DFT-r2SCAN predicts that ordered In0.5Al0.5P0.5Sb0.5 in Pmm2 (+0.75% (010) biaxial strain) has a volume of 27.5 Å³/atom.
PET-MAD-S 1.6 (machine-learned potential) predicts that Na3YBr6 in Fm-3m (at 6 GPa) has a volume of 28.5 Å³/atom.
LDA (VWN) gives rutile HfO2 in P42/mnm (remark: doubtful: it includes the strain energy of another functional's geometry) an energy relative to the fluorite structure of 20.28 meV/atom.
DFT-PBE predicts that Ta2WCN2 in Amm2 (+2.4% (100) biaxial strain) has a volume of 11.3 Å³/atom.
DFT (LDA) predicts that W2ReO9 in Cmmm (+1.5% uniaxial deformation along [100], cell otherwise fixed) has an energy relative to the unstrained cell of 4.189 meV/atom and a uniaxial stress, positive in tension of 6.604 GPa.
DFT-PBE gives TiCo2Al in P4/mmm (-1% (001) biaxial strain) a computed band gap of 0.00 eV.
SevenNet-l3i5+D3(BJ) (machine-learned potential) gives wurtzite GaN a volume of 11.5 Å³/atom. In experiments on GaN (P63mc), the volume is 11.52 Å³/atom (diffraction).
DFT (LDA) gives LaInTe3 in P3m1 an electron effective mass of 0.44 m_e.
DFT (LDA) gives a two-dimensional (2D) nanosheet of SnPt3Se8 an ionization potential of 5.80 eV.
DFT-r2SCAN predicts that In5AlP5As in P3m1 (+2.4% uniaxial deformation along [1-100], cell otherwise fixed) has a computed band gap of 0.76 eV.
DFT-r2SCAN gives KScSn2O6 in P4/mmm a volume of 12.7 Å³/atom.
DFT-PBEsol predicts that a two-dimensional (2D) nanosheet of ordered Hf0.5Ti0.5SSe has a work function of 5.42 eV.
AM05 predicts that wurtzite AlN in P63mc (-2.4% biaxial strain in the (0001) plane) (remark: without LO-TO splitting) has a highest zone-center phonon of 739 cm-1. In experiments on AlN (F-43m), the highest zone-centre phonon is 646 cm⁻¹ (film, infrared spectroscopic ellipsometry).
DFT-PBE predicts that LiAg2Ge in Fm-3m (at the lattice parameters of LiAg2In) has a density of states within about 0.2 eV of the Fermi level of 0.272 states/eV per atom and a mean Fermi velocity of 8.911 10⁵ m/s.
PET-MAD-S 1.6+D3(BJ) (machine-learned potential) predicts that NaCl-type KBr has a volume of 35.0 Å³/atom. Experimentally, it has a volume of 35.69 Å³/atom (diffraction).
GW (G₀W₀@PBE) gives NaCl-type LiBr a computed smallest direct gap of 7.441 eV. As measured, it has an optical gap of 7.2 eV (lowest absorption peak).